Calculated properties

At the HSE12s level, Cd$_4$HgSSe$_4$ in No. 160 (constrained to the HgZn$_4$SSe$_4$ lattice) shows a calculated E$_{gap}$ of 1.35 eV. At the r²SCAN level, Mg$_2$Ba$_2$P$_2$O in No. 194 shows a calculated E$_{gap}$ of 1.52 eV. According to r2SCAN0+SOC, Be$_7$CdS$_5$Se$_3$ in No. 156 has a calculated E$_{gap}$ of 3.69 eV. According to HSE03+SOC, V$_4$C in No. 141 has a calculated E$_{gap}$ of 0.00 eV. According to HSE06+D3, AsSeBr in No. 11 has a calculated E$_{gap}$ of 1.59 eV. According to HISS, CsCl-type RuSi has a calculated E$_{gap}$ of 0.00 eV. Experiment gives RuSi (P213) a band gap of 0.26 eV (electrical transport). At the HSE06 level, La$_2$AsTe in No. 160 shows a calculated E$_{gap}$ of 0.00 eV. At the CAM-B3LYP+SOC level, NaBrF2 in P63/mmc shows a calculated E$_{gap}$ of 6.12 eV. According to HSE06, Sn2GeSi7 in Imm2 has a calculated E$_{gap}$ of 0.67 eV. At the r2SCAN+rVV10 level, Pb2Si3 in R-3m shows a calculated E$_{gap}$ of 0.00 eV. According to optB86b-vdW, NaLuO2 in P63/mmc (at 6 GPa) has a calculated E$_{gap}$ of 3.85 eV. At the vdW-DF3-opt1 level, C2F4 in P21/c (at 2 GPa) shows a calculated E$_{gap}$ of 4.99 eV. At the mTASK level, NiPdCaP$_2$ in No. 119 shows a calculated E$_{gap}$ of 0.00 eV. According to HISS+SOC, NbGe in No. 194 has a calculated E$_{gap}$ of 0.00 eV. At the revM06 level, cubic Na$_3$Sb (ε = +1% along [001], all other strain components zero) shows a calculated E$_{gap}$ of 2.63 eV. In experiments on unstrained Na3Sb (α, P63/mmc), the band gap is 1.1 eV. At the TPSSh level, Bi$_2$AuK$_5$ in No. 166 shows a calculated E$_{gap}$ of 0.83 eV. At the HSE06 level, ordered Ge$_{0.5}$Si$_{3.5}$C in No. 160 (external pressure of 4 GPa) shows a calculated E$_{gap}$ of 0.00 eV. At the DD-RSH-CAM level, Na4BaP2 in R-3m (on the lattice of Na4BaAs2) shows a calculated E$_{gap}$ of 1.26 eV. According to BLYP, In$_4$SbPBi$_2$ in No. 82 ((001)-plane biaxial strain: +3%) has a calculated E$_{gap}$ of 0.00 eV. At the HISS level, Pt$_5$Mn in No. 65 shows a calculated E$_{gap}$ of 0.00 eV. According to HISS, NiCoIr$_{10}$ in No. 139 (remark: doubtful: the cell isn't fully relaxed) has a calculated E$_{gap}$ of 0.00 eV. According to HSE06, ScCuTe$_2$ in No. 160 has a calculated E$_{gap}$ of 0.98 eV. At the HSE06 level, SnPbK2Sb2 in P3m1 (in the K2PbSnAs2 lattice) shows a calculated E$_{gap}$ of 0.81 eV. At the r²SCAN level, CrSbF$_6$ in No. 148 (applied [1$\bar{1}$00]–[0001] shear of +3%) (remark: doubtful: it relaxed to a cell whose proportions differ from the given one's by over 8%) shows a calculated E$_{gap}$ of 2.64 eV. At the r²SCAN level, Ga$_2$Ag$_2$S$_3$Te in No. 5 ((010)-plane biaxial strain: +1.5%) shows a calculated E$_{gap}$ of 1.31 eV. According to SCAN, GaLu$_3$N in No. 221 (constrained to the Sc$_3$GaN lattice) has a calculated E$_{gap}$ of 0.00 eV. At the HSE06 level, YGaCO in R-3m shows a calculated E$_{gap}$ of 1.64 eV. At the r²SCAN level, Sr2MgCd3In2Sn2 in C2 shows a calculated E$_{gap}$ of 0.00 eV. At the PBEsol level, In2TlCsI4 in P2/m (under uniaxial strain of +1% in the [010] direction, other dimensions fixed) shows a calculated E$_{gap}$ of 1.76 eV. According to DD-r2SCANH, NaSr2CsCl6 in R3 (on the lattice of NaSr2TlCl6) has a calculated E$_{gap}$ of 8.59 eV. At the DD-PBE0 level, AgLi$_3$Cl$_4$ in No. 160 shows a calculated E$_{gap}$ of 6.05 eV. At the GW (G0W0 from r2SCAN) level, SrSb$_2$SnO$_6$ in No. 146 (+1.5% [0001] uniaxial strain) shows a calculated E$_{gap}$ of 4.67 eV.